crystal; symmetry; system; method; remark; average electron effective mass [m0]; observed
Ga₂AlIn₃N₆; P31m, No. 157; ε = +3% along [0001], all other strain components zero; PBE; -; 0.08; -
In₂LuLaO₆; I4̄2m, No. 121; -; PBEsol; -; 0.31; -
YAlO3; R32; -2% uniaxial strain along [0001]; PBE; -; 0.51; -
V₂BiTaO₁₀; P4, No. 75; -; PBEsol; -; 1.12; -
cubic SrTiO3; Pm-3m; -0.75% biaxial strain in the (001) plane; LDA; -; 0.51; SrTiO3 (Pm-3m): electron mass = 1.5 mₑ (a cyclotron mass, at a low temperature, by quantum oscillations, on electron-doped single crystals)
WSe₂ (tungsten diselenide); -; sheet, biaxial in-plane strain ε = +1%; WC; -; 0.30; -
Ge₂SiN₄; Cc, No. 9; at 4 gigapascals; PBEsol; -; 0.32; -
GeSi5; P3m1; +2% uniaxial strain along [0001], other dimensions held; PBE; -; 0.28; -
Pb2OF5; C2/m; -; mBJ; -; 0.52; -
ferroelectric lithium tantalate; -; (0001)-plane biaxial strain: +2.4%; PBE; doubtful; 1.01; -
ordered Cs₀.₅Li₀.₅PbCl₃; P4/mmm, No. 123; -; LDA; -; 0.24; -
SnHfS₄; P3̄m1, No. 164; at 1 gigapascals; LDA; -; 0.41; -
LaYSc2O6; R32; -; LDA; -; 0.84; -
Ga2AlSb3; P3m1; -; r²SCAN; -; 0.12; -
Ti₂PbSrO₆; P4/mmm, No. 123; (001)-plane biaxial strain: +1.5%; revTPSS; doubtful: the result may have an error that comes from the set-up or the analysis; 0.65; -
Hf₂BiKO₆; Amm2, No. 38; at 15 gigapascals; r²SCAN; -; 1.03; -